Simulation summary

| Compound | Symmetry | System | Functional | Remark | Result | observed |
|---|---|---|---|---|---|---|
| CdMgS2 | R3m, No. 160 | - | PBE | - | cell volume per atom 24.9 A^3/atom | - |
| AuSn2 | I4/mmm, No. 139 | -1.2% biaxial strain in the (001) plane | PBE | - | cell volume per atom 24.5 A^3/atom | unstrained AuSn2 (Pbca): volume 23.88 Å³/atom (diffraction) |
| Zr3CN | R3c | +3% biaxial strain in the (0001) plane, other dimensions held | PBE | - | calculated band gap 0.00 eV | - |
| GeO6Ti2Zn | R3, No. 146 | -2% biaxial strain in the (0001) plane | r²SCAN | - | cell length a 5.037 angstrom; length of lattice vector c 15.07 angstrom; density 4.960 g/cc; average nearest-neighbor distance 1.911 angstrom; minimum first-shell coordination distance d_min of O 1.857 angstrom; maximum first-shell bond length around oxygen 2.031 angstrom | - |
| SSeZr | - | two-dimensional (2D) nanosheet | r²SCAN | doubtful | ionization energy 6.13 eV | - |
| As2CoMnSr | I-4m2, No. 119 | +1.6% biaxial strain in the (001) plane, other dimensions held | LDA | - | N(E) within ~0.2 eV of E_F 0.777 states/eV per atom; degree of spin polarisation around E_F -35.01 %; largest local magnetic moment (spin contribution) 1.342 Bohr magnetons | - |
| Fe6Pb2Si3Sn | P3m1, No. 156 | - | revPBE | - | total magnetic moment per atom 0.59 μ_B/atom | - |
| RbCdGeAs2 | P-1 | -3.6% uniaxial strain along [100], other dimensions held | PBE | - | energy relative to the unstrained structure 3.594 meV/atom; uniaxial stress σ (positive in tension) -1.083 GPa | - |